How well do first-principles methods describe ErZn5 (P6/mmm)?

Lattice constant c
- calculated, DFT-PBEsol: 4.154 Å
- calculated, DFT-PBE: 4.235 Å
- experiment: 4.185 Å (diffraction)

Volume
- calculated, MACE-MPA-0 (machine-learned potential): 16.59 Å³/atom
- calculated, SevenNet-l3i5 (machine-learned potential): 17.04 Å³/atom
- calculated, DFT-PBEsol: 16.38 Å³/atom
- calculated, DFT-r2SCAN: 16.54 Å³/atom
- calculated, DFT-PBE: 17.46 Å³/atom
- experiment: 17.54 Å³/atom (diffraction)

Lattice constant a
- calculated, DFT-PBEsol: 5.227 Å
- calculated, DFT-PBE: 5.344 Å
- experiment: 5.388 Å (diffraction)